Calculated properties

Task: estimate the PBE0@PBE result for a 2D slab of Mo3Se2Te4.
Answer: electron affinity χ 3.12 eV

Task: estimate the GGA-PBE result for a sheet of 3R-MoSSe [R3m] (1 layer) (remark: doubtful).
Answer: electron affinity χ 3.50 eV

Q: What does HSE06@PBE give for a GeO4Sn(010) slab [Cmmm, orthorhombic] (6.6 Å thick layer)?
A: The electron affinity χ is 6.19 eV.

Task: estimate the GGA-PBEsol result for an InO3Sc(100) slab [C2/m, monoclinic] (11.5 Å thick layer).
Answer: electron affinity χ 4.16 eV

Q: What does LAK give for a 2D slab of Sb2SnTe4 [R-3m, rhombohedral] (1-layer slab)?
A: The electron affinity χ is 4.01 eV.

Q: What does GGA-PBEsol give for the (11-20) surface of GeSnSSe [R3m] (8.0 Å film)?
A: The electron affinity χ is 3.97 eV.

Task: estimate the LDA result for a beta-NaFeO2-type magnesium silicon nitride(010) slab (9.7 Å thick layer).
Answer: electron affinity χ 2.98 eV

Q: What does LDA give for a CGe2Si(11-20) slab [P3m1, trigonal] (3.5 Å thick layer)?
A: The electron affinity χ is 4.44 eV.

As measured, the (110) surface of GaP (F-43m) has an electron affinity of 3.74 eV ((110) face, photoemission ionisation energy less the band gap).
Task: estimate the SCAN result for a gallium monophosphide(110) slab (9.6 Å thick layer).
Answer: electron affinity χ 4.39 eV

Q: What does rev-vdW-DF2 give for a sheet of 3R-WS2 [R3m] (3 layers) (remark: doubtful)?
A: The electron affinity χ is 4.04 eV.

Task: estimate the r2SCAN+D4 result for a sheet of InSb3Se2Te4 [Pm] (1 layer) (remark: doubtful).
Answer: electron affinity χ 4.44 eV

Task: estimate the rSCAN result for the (010) surface of Cd3ZnSe4 [Cm] (10.5 Å film).
Answer: electron affinity χ 4.15 eV

Q: What does LDA give for a Pb4Se5Sn(11-20) slab [R-3m, rhombohedral] (6.6 Å thick layer)?
A: The electron affinity χ is 4.28 eV.

Task: estimate the r²SCAN result for a Pb3SSe4Sn2(11-20) slab [R3m, rhombohedral] (4.2 Å thick layer).
Answer: electron affinity χ 3.24 eV

Q: What does PBE+D3 give for a sheet of In2GaSe2S (remark: doubtful)?
A: The electron affinity χ is 4.22 eV.

As measured, AlN (phase not stated) has an electron affinity of 1.9 eV (clean surface, approximate).
Q: What does HSE06@PBE give for the (10-10) surface of layered hexagonal AlN [P63/mmc] (11.5 Å film)?
A: The electron affinity χ is 2.60 eV.

Experimentally, SnS (Pnma) has an electron affinity of 3.65 eV (single crystal, 300 K, XPS and IPES).
Q: What does optB86b-vdW give for an alpha-stannous sulfide(010) slab (8.0 Å thick layer)?
A: The electron affinity χ is 4.19 eV.

Task: estimate the HSE06@PBE result for a sheet of 2H-WTe2 [P63/mmc] (2 layers).
Answer: electron affinity χ 3.34 eV

Q: What does PBE+D4 give for a sheet of SbGaSe2Te [R3m] (1 layer) (remark: doubtful)?
A: The electron affinity χ is 4.22 eV.

Q: What does vdW-DF-C09 give for a chalcopyrite silver selenogallate(110) slab [I-42d, tetragonal] (4.2 Å thick layer)?
A: The electron affinity χ is 3.89 eV.

Task: estimate the HSEsol result for a sheet of CdHgCl4 [C2/m] (1 layer).
Answer: electron affinity χ 4.67 eV

Task: estimate the HSE06@PBE result for a Ge2SeSn2Te3(010) slab [Cm, monoclinic] (8.6 Å thick layer).
Answer: electron affinity χ 3.81 eV

Q: What does r²SCAN give for a CdO2Zn(11-20) slab [R3m, rhombohedral] (5.1 Å thick layer)?
A: The electron affinity χ is 4.42 eV.

Task: estimate the PBE+D3 result for an As2Ga2InSb(11-20) slab [P3m1, trigonal] (4.3 Å thick layer).
Answer: electron affinity χ 3.77 eV